According to N12, neutral germanium on the tantalum site (Ge(Ta)) (6-fold site) in monoclinic Ti3Ta3Ge4 [C2, #5] (30 atoms per supercell) has a DOS near E_F (about ±0.4 eV) of 0.506 states/eV per atom.
According to M08-SO, a rhodium-on-ruthenium substitution (Rh(Ru)) in FeSi-type ruthenium monosilicide (on 1 of 16 sublattice sites) (remark: doubtful) has a computed largest E_g near the Fermi energy of 0.248 eV, a computed HOMO-LUMO gap of 0.000 eV and a net μ_spin per cell of 1 μB. As measured, undoped RuSi (P213) has a band gap of 0.26 eV (electrical transport).
At the BEEF-vdW level, a (010)-oriented monoclinic YSc5S6 surface [C2/m, #12] (5.5 Å slab) shows a DOS near E_F (about ±0.2 eV) of 0.642 states/eV per atom.
According to DFT-HSE06, a tin-on-boron substitution (Sn(B)) (5-fold site) in orthorhombic magnesium tetraboride (MgB4) [Pnma, #62] (on 1 of 32 sublattice sites) has a computed largest E_g near the Fermi energy of 0.265 eV and a computed HOMO-LUMO gap of 0.000 eV.
According to DFT-r2SCAN, trigonal ordered Rb0.5K0.5CdAs [P-3m1, #164] has a computed VBM–CBM gap of 0.18 eV.
At the DFT-HSE06 level, an iodine-on-selenium substitution (I(Se)) (next to 1 Cd, 2 Pb and 3 Sn) in monoclinic PbCdSn2Se4 [P2/m, #10] (on 1 of 16 sublattice sites) (remark: doubtful: it includes the strain energy of another functional's geometry) shows a ΔE_sub of 0.68 eV.
According to SCAN+rVV10, triclinic ordered CoSeBr0.25Cl0.75 [P1, #1] (remark: doubtful) has an electron band mass of 0.73 m_e.
At the r²SCAN+rVV10 level, a (001)-oriented oP10-chromium tetraboride surface (8.5 Å slab) shows a computed VBM–CBM gap of 0.00 eV.
According to DFT-r2SCAN, a neutral vacancy on the cobalt sublattice (V(Co)) (next to 8 Co and 4 Ir) in tetragonal TaIrCo6 [P4/mmm, #123] (32-atom supercell, elemental reference states) has a ΔE_f of 1.70 eV.
At the DFT-r2SCAN level, P substituting for Te in Sc7Te [Cmcm] (1 in 4) shows a ΔE_sub of -0.52 eV.
At the DFT-HSE06 level, a neutral vacancy on the oxygen sublattice (V(O)) (next to 2 Cd, 2 Mg and 2 Zn) in orthorhombic ordered Mg0.75Cd0.125Zn0.125O [Cmmm, #65] (32-atom supercell, elemental reference states) (remark: doubtful: it includes the strain energy of another functional's geometry) shows a ΔE_f of 3.95 eV.
According to DFT-PBEsol, Ta2Ti2Cu3 [P3m1] has a DOS near E_F (about ±0.4 eV) of 1.033 states/eV per atom, a modulus of rigidity (Hill average) of 73.48 GPa, an isotropic Young's modulus in the Voigt–Reuss–Hill (VRH) scheme of 193.1 GPa, a highest Γ-point phonon frequency of the simulation cell of 340.4 cm-1, a mixing energy relative to Ta4Cu3 and Ti4Cu3 in the P6/mmm structure of -4.496 meV per atom and a Hill-averaged Poisson ratio of 0.314.
At the DFT-PBEsol level, orthorhombic Nb5Ru6Pd [Immm, #71] shows a computed VBM–CBM gap of 0.00 eV.
According to DFT-PBEsol, Mn2AgAl3 [P4/mmm] has a lowest q = 0 optical phonon frequency ν_opt (minus sign if imaginary) of 70.32 cm-1.
At the PBEsol+DMFT level, a (100)-oriented tetragonal LaMnRuP2 surface [I-4m2, #119] (8.0 Å slab) shows a largest lasting magnetic moment of any d shell in the paramagnetic regime of 2.701 μB and a max. d-shell μ_inst of 3.030 μB.
At the HSE12s level, a (010)-oriented monoclinic TaW2Mo4 surface [Cm, #8] (4.7 Å slab) (remark: doubtful: it includes the strain energy of another functional's geometry) shows a specific surface energy of 3.99 J/m^2.
According to MACE-MPA-0 (machine-learned potential), a (100)-oriented tetragonal CaTi2Ir2 surface [I4/mmm, #139] (4.2 Å slab) has a specific surface energy of 1.32 J/m^2.
At the PBEsol+DMFT level, tetragonal MgSc3Fe2 [P4/mmm, #123] shows a largest lasting magnetic moment of any d shell in the paramagnetic regime of 0.403 μB, a max. d-shell μ_inst of 1.721 μB and a quasiparticle mass renormalization of 1.343.
At the DFT-r2SCAN level, tetragonal Nb5WSn2 [P-4m2, #115] shows an a-axis lattice constant of 5.245 angstrom, a c-axis lattice parameter of 5.303 angstrom, a density of 10.08 g cm⁻³, a ⟨d_NN⟩ of 2.691 angstrom and a mean separation ⟨d⟩ between tungsten and its 14 closest neighbors of 3.050 angstrom.
At the DFT-PBEsol level, neutral nickel on the zinc site (Ni(Zn)) in hexagonal BaNi3Zn2 [P6/mmm, #191] (36-atom supercell, elemental reference states) shows a ΔE_f of 0.62 eV.
According to GAM, trigonal AgAu5Zn3Ga6 [P31m, #157] (middle pair) (remark: doubtful: it includes the strain energy of another functional's geometry) has an E_int of the pair (< 0 for attraction) of -0.030 eV.
At the vdW-DF level, neutral indium on the scandium site (In(Sc)) (site 1 of 4) in monoclinic Sc4InAl2N7 [Cm, #8] (42-atom supercell, elemental reference states) (remark: doubtful: it includes the strain energy of another functional's geometry) shows a ΔE_f of 5.47 eV.
According to DFT-r2SCAN, a (100)-oriented tetragonal Cu8Se surface [I4/mmm, #139] (7.8 Å slab) (remark: doubtful: the cells may differ in a second way, such as a distortion that only some of them made, so their differences needn't come from the stated change) has an E_vac − E_F of 4.89 eV.
At the DFT-HSE06 level, the (110) surface of Y5Ru4Ni [P4/mmm] (7.1 Å film) shows an E_vac − E_F of 3.73 eV.
At the DFT-HSE06 level, neutral interstitial oxygen (O(i)) in monoclinic Na2AcBiSe4 [P2/m, #10] (32-atom supercell, elemental reference states) (remark: doubtful: it includes the strain energy of another functional's geometry) shows a ΔE_f of -0.88 eV.
At the DFT-PBEsol level, trigonal Y3ZnAl2 [P-3m1, #164] shows a DOS near E_F (about ±0.4 eV) of 0.556 states/eV per atom, a modulus of rigidity (Hill average) of 41.06 GPa, an isotropic Young's modulus in the Voigt–Reuss–Hill (VRH) scheme of 102.8 GPa, an elastic constant C11 of 141.7 GPa, an elastic constant C12 of 41.14 GPa and an elastic constant C13 of 24.46 GPa.
According to DFT (LDA), hexagonal MgNi3 [P63/mmc, #194] has a DOS near E_F (about ±0.2 eV) of 1.062 states/eV per atom, a spin polarization near E_F of -42.88 %, a largest on-site spin moment of 0.368 μB, a magnetocrystalline anisotropy K per atom (K > 0 for an easy axis) of -0.033 meV per atom, a magnetocrystalline anisotropy energy density (positive for an easy axis) of -0.465 MJ/m³ and an orbital magnetic moment of the most magnetic element of 0.029 μB.
At the DFT-r2SCAN level, a (010)-oriented monoclinic GdO2 surface [C2/m, #12] (3.9 Å slab) shows a specific surface energy of 1.20 J/m^2.
According to WC, cubic Ti2CrIr [Fm-3m, #225] has a DOS near E_F (about ±0.4 eV) of 0.899 states/eV per atom, a spin polarization near E_F of -40.13 % and a largest on-site spin moment of 0.842 μB.
According to DFT-r2SCAN, orthorhombic TiNi5 [Cmmm, #65] has a volume per atom of 11.1 Å³ per atom.
According to HISS+SOC, YRh2B2C [I4/mmm] has a computed VBM–CBM gap of 0.00 eV.
According to PET-MAD-S 1.6 (machine-learned potential), a (100)-oriented tetragonal V4Ru4Ir5 surface [I4/m, #87] (9.7 Å slab) has a specific surface energy of 3.35 J/m^2.